First-principles data

| compound | symmetry | system | method | remark | result | experimental value |
|---|---|---|---|---|---|---|
| Ca2Ni3CuSnSi | P3m1, No. 156 | - | AM05 | - | cell volume per atom 18.2 Å3/atom | - |
| Cu4Rh | I4/m, No. 87 | - | SevenNet-l3i5 (machine-learned potential) | - | E_form 0.02 eV atom⁻¹ | - |
| Ca3SiO | Imma | -1% uniaxial strain along [010] | SOGGA | - | cell volume per atom 20.1 Å3/atom | unstrained Ca3SiO (Pnma): volume 20.98 Å³/atom (diffraction) |
| W6Ru7 | R-3m, No. 166 | - | DFT (r2SCAN) | - | density of electronic states g(E) within roughly 0.4 eV on either side of the Fermi level 0.969 states/eV per atom; c11 380.1 GPa; c12 370.9 GPa; c13 215.4 GPa; c33 544.1 GPa; c44 89.00 GPa | - |
| Be3CdHg3S7 | R3m, No. 160 | - | hybrid DFT (HSE06) | - | calculated min. direct gap 1.215 eV | - |
| Co2AgGe4 | R-3m | - | DFT (PBEsol) | - | lowest zone-center optical phonon frequency (negative if imaginary) 77.57 cm-1 | - |
| MgZrRuRh | P-43m | - | DFT (PBEsol) | - | polycrystalline transverse sound velocity 3.018 km s⁻¹; θD^el 399.1 K | - |
| Ge5Si4C | Imm2, No. 44 | ε_biax = -3% in the (001) plane | DFT (r2SCAN) | - | calculated Eg 0.00 eV | - |
| ordered GaTe0.5Se0.5 | P6_3mc, No. 186 | - | vdW-DF2 | - | cell volume per atom 32.3 Å3/atom | - |
| Rh6IrPt | P4/mmm, No. 123 | - | hybrid DFT (HSE06) | doubtful: it includes the strain energy of another functional's geometry | E_form -0.03 eV atom⁻¹ | - |
| Na2H4GaO4Cl | P4/nmm, No. 129 | - | DFT (PBEsol) | - | cell volume per atom 12.1 Å3/atom | - |
| CrGeO3 | Pmma, No. 51 | spin-paired calculation | hybrid DFT (HSE06) | - | calculated Eg 0.00 eV | - |